Ba4OCl6 (P63mc): theory against experiment

### Density
| source | value | notes |
|---|---|---|
| r2SCAN+rVV10 | 4.01 g/cm³ | calculated |
| HSE06 | 3.89 g/cm³ | calculated |
| r2SCAN | 3.91 g/cm³ | calculated |
| expt. | 4.01 g/cm³ | single crystal, X-ray density, X-ray diffraction |
| expt. | 3.98 g/cm³ | single crystal, directly measured density, direct density measurement |

### Volume
| source | value | notes |
|---|---|---|
| HSE06 | 30.2 Å³/atom | calculated |
| r2SCAN | 30.01 Å³/atom | calculated |
| r2SCAN+rVV10 | 29.29 Å³/atom | calculated |
| expt. | 29.31 Å³/atom | diffraction |